| Crystal | Space group | Case | Functional | Remark | Result | measured |
|---|---|---|---|---|---|---|
| Si7Ge | P-43m | - | Tersoff (force field) | - | Hill-averaged shear modulus GH 53.00 GPa; Hill-averaged Young's modulus 134.0 GPa; ΔH_mix from the Fd-3m end members Si and Ge 3.062 meV atom⁻¹; Poisson's ratio νH in the Hill approximation 0.264; Vickers hardness HV from an empirical formula 8.002 GPa; vL (polycrystal) 7.759 km/s | - |
| AlTi(11-20) surface | P-6m2 | 7.1 Å film | MACE-MPA-0 (machine-learned potential) | - | E_surf 1.5 J/m^2 | - |
| HgCd2S3 | P3m1 | - | DFT-PBEsol | - | average volume per atom 25 Å³ per atom | - |
| NiCo4Si10 | R-3m | - | PW91 | doubtful: it includes the strain energy of another functional's geometry | formation energy from the elements -0.4 eV per atom | - |
| theta-Al2O3(100) surface | - | 5.8 Å film | HSE06@PBE | - | EA 2.4 eV | Al2O3 (phase not stated): electron affinity 1.35 eV |
| Zn6S2Se3Te | Pm | neutral interstitial Se, 24-atom cell, from the pure elements | PET-OMat-S (machine-learned potential) | - | E_f 2.2 eV | - |
| cubic perovskite TiSrO3 | - | neutral Sr-on-Ti antisite, 40-atom cell | optB86b-vdW | doubtful | net μ_spin per cell 0.195 μ_B; maximum local spin moment 0.024 μ_B | - |
| MgCaO4 | P21/c | - | MACE-MPA-0 (machine-learned potential) | - | bulk modulus B 111 GPa | - |
| AsSbSe3 | Pnma | Mg replacing Sb, 1 in 8 | rVV10 | - | ΔE_sub -1.2 eV | - |
| Sc2AlInN4 | P2/m | - | DFT-PBEsol | - | calculated VBM–CBM gap 0.9 eV | - |
| Ba4Se3S5 | P1 | - | DFT-PBE | doubtful | hole effective mass (harmonic mean over directions) 1.287 mₑ | - |
| AlGa2InSb4 | Cm | - | DFT-PBE | - | bulk modulus B 43 GPa | - |
| tetragonal Pt2Si | - | neutral interstitial Pt, 24-atom cell | DFT-PBEsol | - | density of states N(E) averaged over approximately EF ± 0.4 eV 0.265 states/eV per atom | - |
| AlGa3P2Sb2 | Cm | Sn replacing Sb (next to 2 Al and 2 Ga), 1 in 8 | DFT-PBE | - | calculated occupied-unoccupied gap 0.000 eV | - |
| CdYKN2 | P-4m2 | - | DFT-PBEsol | - | C44 4.85 GPa; Poisson's ratio νH in the Hill approximation 0.303 | - |
| γ-CuI | F-43m | - | DFT-PBEsol | - | calculated widest band gap in the vicinity of the Fermi level 1.192 eV; calculated occupied-unoccupied gap 1.192 eV | band gap 2.95 eV (sphalerite, 298 K, direct) |
| Ge3Si3N8 | R3 | neutral Si vacancy, 28-atom cell | DFT-PBE | - | net μ_spin per cell 4 μ_B | - |
| NbTaNa2O6 | R3 | - | DFT (LDA) | doubtful | hole effective mass (harmonic mean over directions) 4.707 mₑ | - |
| NbTiGe2Si2(100) surface | C2 | 8.6 Å film | DFT-PBE | - | workfunction 4.3 eV | - |
| VTi2Hf2N5 | Imm2 | - | DFT-r2SCAN | doubtful: it includes the strain energy of another functional's geometry | formation energy from the elements -1.8 eV per atom | - |
| V2Nb4C3N3(100) surface | C2/m | 13.7 Å film | DFT-PBEsol | - | density of states N(E) averaged over approximately EF ± 0.2 eV 0.510 states/eV per atom | - |
| In3Ga5N8 | P3m1 | Mn substituting for Ga (site 3 of 5), 1 in 15 | PET-OMat-S (machine-learned potential) | - | ΔE_sub 1.5 eV | - |
| β-Sn3N4(0001) surface | P63/m | 6.9 Å film | DFT-PBE | - | E_vac − E_VBM 5.3 eV | Sn3N4 (Fd-3m): ionisation energy 5.9 eV (film) |
| SiGeO4 | Cmmm | - | optB88-vdW | doubtful: it includes the strain energy of another functional's geometry | formation energy from the elements -2.2 eV per atom | - |